Computed values

1. Ga4IrCoSc2 (Amm2): DFT-r2SCAN atomic volume 16.1 A^3/atom
2. beta-Tl2UO8Te2: r2SCAN+rVV10 atomic volume 17.6 A^3/atom [experiment: volume = 18.07 Å³/atom (193 K, diffraction)]